Simulation summary

With HSE03, we obtain for triclinic MgZnTe₂ (space group P1, #1) (ordered, space group Cm, 58% unlike pairs) a theoretical energy band gap of 2.26 eV.
With PBEsol, we obtain for Au7Ag (space group Pmmm) a theoretical energy band gap of 0.00 eV.
With PBEsol, we obtain for AuCu3-type ScIn3 (space group Pm-3m) (-0.5% biaxial strain in the (111) plane) a theoretical energy band gap of 0.00 eV.
With HSE06, we obtain for WMo3Se4Te4 (space group Imm2) (+2.25% biaxial strain in the (010) plane) a theoretical energy band gap of 0.95 eV.
Calculations on orthorhombic NiSi (space group Pnma, #62) with PBE+SOC yield a theoretical energy band gap of 0.00 eV. As measured, NiSi (Pnma) has a band gap of 0 eV (a metal, no gap).
Calculations on hexagonal YTaSe₄ (space group P-6m2, #187) with r²SCAN+D3(BJ) yield a theoretical energy band gap of 0.00 eV.
With HSE06, we obtain for monoclinic YAlSi₂O₇ (space group C2/m, #12) a theoretical energy band gap of 6.32 eV.
Calculations on monoclinic AlBN₂ (space group Pm, #6) (+2.4% biaxial strain parallel to (001)) with mBJ yield a theoretical energy band gap of 2.76 eV.
With LDA, we obtain for Mo4S7Se (space group Cm) (-0.8% biaxial strain in the (100) plane) a theoretical energy band gap of 0.85 eV.
With PBEsol, we obtain for hexagonal HgZnSe₂ (space group P6₃mc, #186) (ordered, space group P3m1, 50% unlike pairs) a theoretical energy band gap of 0.00 eV.
With PBE+D3(BJ), we obtain for trigonal Ti₂S₃Se (space group P3m1, #156) (lattice fixed to that of Zr₂S₃Se) (remark: doubtful: the gap is so narrow that the bands may be crossed or inverted) a theoretical energy band gap of 0.09 eV.
Calculations on gamma-CuBr (space group F-43m, #216) with LDA yield a theoretical energy band gap of 0.36 eV. In the lab, CuBr (F-43m) shows a band gap of 2.94 eV (cubic, 293 K).